Crystal, Space group, Case, Theory, Remark, Result, expt.
BaRhGe3, Fmm2, -, BEEF-vdW, -, density of states within about 0.4 eV of the Fermi level 0.461 states/eV per atom, -
Cs4Sr4AsPBi2, I4mm, -, DFT-PBEsol, -, volume 43.3 Å³/atom, -
Hg4Se3Te, R-3m, -, DFT (LDA), doubtful, density of states within about 0.2 eV of the Fermi level 0.476 states/eV per atom, -
Ni2In3, #164, -, r2SCAN+rVV10, -, volume 17.4 Å³/atom, volume = 17.65 Å³/atom (diffraction)
Al2B3N5, #119, at p = 8 GPa, DFT-PBEsol, without LO-TO splitting, highest zone-center phonon 1145 cm-1, -
Ba2LaTaO6, R-3, +2.4% uniaxial strain along [1-100], DFT-HSE06, -, lattice constant c 14.79 Å; density 7.078 g/cm³; mean distance to the nearest neighbour 2.191 Å; mean transverse strain -0.879 %, -
Ta3C2S, #194, -, DFT-PBEsol, -, density 13.48 g/cm³; mean distance to the nearest neighbour 2.258 Å; lattice constant a 3.151 Å; lattice constant c 17.16 Å; mean distance from the C site to its 6 nearest neighbours 2.209 Å, -
ScInAl2N4, P-4m2, -, DFT-r2SCAN, -, hole mass (harmonic mean over directions) 1.012 m_e, -
SrAl2H2, #164, lattice fixed to that of SrGa2H2, DFT-PBEsol, -, "density of states within about 0.2 eV of the Fermi level 0.075 states/eV per atom; Drude plasma energy (mean over directions) 2.238 eV; Drude plasma energy (in the basal plane) 2.267 eV; resistivity times mean free path, ρλ (mean over directions) 65.25 10⁻¹⁶ Ω m²; resistivity times mean free path, ρλ (in the basal plane) 64.06 10⁻¹⁶ Ω m²", -
CsSrH2F, #123, -, BEEF-vdW, -, lowest optical phonon at the zone centre (negative if imaginary) 56.56 cm⁻¹, -
Na2BaSrBi2, #115, -, PET-OMAD-S (machine-learned potential), -, elastic constant C44 6.91 GPa; Poisson's ratio (Hill average) 0.318; longitudinal speed of sound in a polycrystal 2.433 km/s; transverse speed of sound in a polycrystal 1.257 km/s; elastic Debye temperature 122.4 K, -
C40 chromium disilicide, #180, +4.5% axial strain in the [11-20] direction, DFT (LDA), -, lowest optical phonon at the zone centre (negative if imaginary) 200.9 cm⁻¹, -
BaAg2VS4, #23, -, PET-OMat-S (machine-learned potential), -, formation energy -0.88 eV/atom, -
double perovskite Ba2MgMoO6, -, -, DFT-PBEsol, -, volume 13.0 Å³/atom, -
NaYAs2O7, C2, -1% uniaxial strain along [100], DFT-HSE06, -, computed smallest direct gap 5.893 eV, -
CsAcO2, #194, -, DFT (LDA), -, volume 21.4 Å³/atom, -
In4AlBi3Sb2, #5, -, DFT (LDA), doubtful: it includes the strain energy of another functional's geometry, formation energy -0.01 eV/atom, -
2H-MoTe2, P63/mmc, -1.5% uniaxial strain along [0001], r2SCAN+rVV10, -, "energy relative to the unstrained cell 0.938 meV/atom; uniaxial stress, positive in tension -0.700 GPa", -
InGa5AlP7, #160, -, PET-OMat-S (machine-learned potential), -, formation energy -0.41 eV/atom, -
B2 barium monotelluride, -, at p = 1.5 GPa, DFT-r2SCAN, -, volume 36.7 Å³/atom, BaTe (Fm-3m) at ambient pressure: volume = 42.62 Å³/atom (diffraction)
Mg2PdSi2, #127, -, PET-OMAD-S (machine-learned potential), -, formation energy -0.42 eV/atom, -
In5GaAl2O12, P1, +2% biaxial strain in the (100) plane, PET-OMAD-S (machine-learned potential), -, volume 11.7 Å³/atom, -
Cd3Ga3Te2SeI3, #157, -, HSE06+D3, -, lowest optical phonon at the zone centre (negative if imaginary) 36.41 cm⁻¹, -
Sc2InGaO6, #164, -, DFT-PBEsol, -, lowest optical phonon at the zone centre (negative if imaginary) 67.32 cm⁻¹; mean electronic relative permittivity 4.783; long-wavelength refractive index (mean over directions) 2.187; birefringence (extraordinary less ordinary index) -0.047, -